Calculations on In3PAs2 (C222, No. 21) with GFN1-xTB (tight binding) yield an incompressibility of 58 GPa.

With PET-OMat-S (machine-learned potential), we obtain for PdNiGeSi (Pm, No. 6) an incompressibility of 138 GPa.

With DFT (r2SCAN), we obtain for Cs2RbTaO8 (I-42m, No. 121) an incompressibility of 31 GPa.

Calculations on TaNb5P6 (Pmm2, No. 25) with PET-OMAD-S (machine-learned potential) yield an incompressibility of 178 GPa.

With EAM (force field), we obtain for FeCo2Ni (Cmmm, No. 65) an incompressibility of 162 GPa.

Calculations on Sn3C3Si2 (P3m1) with PET-MAD-S 1.6 (machine-learned potential) yield an incompressibility of 116 GPa.

With GFN1-xTB (tight binding), we obtain for Ga2PAs (P3m1) (on the lattice of In2PAs) an incompressibility of 28 GPa.

Calculations on Rb4SnS4 (P-43m, No. 215) with PET-MAD-S 1.6 (machine-learned potential) yield an incompressibility of 17 GPa.

Calculations on rock-salt CdTe (with the lattice vectors of HgTe) with DFT (PBEsol) yield an incompressibility of 56 GPa. As measured, CdTe (6-coordinate, Fm-3m) has a bulk modulus of 68.7 GPa (high-pressure phase).

With PET-MAD-S 1.6 (machine-learned potential), we obtain for In3Ga2AlP6 (P3m1, No. 156) an incompressibility of 72 GPa.

Calculations on MnZn3 (Pm-3m, No. 221) with SevenNet-0 (machine-learned potential) (remark: not the ground state) yield an incompressibility of 72 GPa.

Calculations on K2TaSbO6 (Fm-3m, No. 225) with DFT (PBEsol) yield an incompressibility of 185 GPa.

Calculations on BaCa2Sb2 (P-3m1, No. 164) with PET-OMat-S (machine-learned potential) yield an incompressibility of 30 GPa.

With MEAM (force field), we obtain for Co3Pd (P-3m1, No. 164) an incompressibility of 218 GPa.

With SevenNet-l3i5 (machine-learned potential), we obtain for In2GeSiO7 (Cm, No. 8) an incompressibility of 132 GPa.

With rigid-ion Morse (force field), we obtain for MgZnSc4O8 (F-43m, No. 216) an incompressibility of 163 GPa.

With PBE+D3(BJ), we obtain for NbWS2Te2 (P3m1, No. 156) an incompressibility of 51 GPa.

With DFT (r2SCAN), we obtain for ordered Si0.5Sn0.5 (Imm2, No. 44) an incompressibility of 58 GPa.

With r2SCAN+rVV10, we obtain for rock-salt TiN (Fm-3m, No. 225) an incompressibility of 301 GPa. As measured, it has a bulk modulus of 318 GPa (rock-salt).

With rigid-ion Morse (force field), we obtain for cubic SrZrO3 (Pm-3m) (at 4.5 GPa) an incompressibility of 205 GPa. Experiment gives SrZrO3 (Pnma) at ambient pressure a bulk modulus of 157 GPa (powder, quoted from McKnight et al. and Knight and Bull).

With DFT (PBE), we obtain for ordered Mg0.5Zn0.5O (P-6m2, No. 187) an incompressibility of 131 GPa.

Calculations on Sn3GeO8 (Cmmm) with MACE-MPA-0 (machine-learned potential) yield an incompressibility of 182 GPa.

With PET-MAD-S 1.6 (machine-learned potential), we obtain for LiRhIn2 (Fm-3m, No. 225) an incompressibility of 96 GPa.

Calculations on CdZn3S3Se (P3m1, No. 156) with DFT (PBEsol) yield an incompressibility of 69 GPa.

Calculations on Ru2Pt2GeSi3 (Pm, No. 6) with SevenNet-0 (machine-learned potential) yield an incompressibility of 118 GPa.

Calculations on Na3Cl2I (P-6m2, No. 187) with DFT (LDA) yield an incompressibility of 27 GPa.

With PET-MAD-S 1.6 (machine-learned potential), we obtain for ThCu2Si2 (P4/nmm, No. 129) an incompressibility of 118 GPa.

Calculations on In3P2As (P3m1, No. 156) with SevenNet-l3i5 (machine-learned potential) yield an incompressibility of 55 GPa.

Calculations on zinc-blende InP (F-43m) with AM05 yield an incompressibility of 65 GPa. Experiment gives it a bulk modulus of 71.1 GPa.

Calculations on ScAsO4 (I-4) with DFT (PBEsol) yield an incompressibility of 10 GPa.

Calculations on Ba2TiZrO6 (P4/mmm, No. 123) with DFT (PBEsol) yield an incompressibility of 169 GPa.

Calculations on MgCd2ZnO4 (R3m, No. 160) with SevenNet-0 (machine-learned potential) yield an incompressibility of 102 GPa.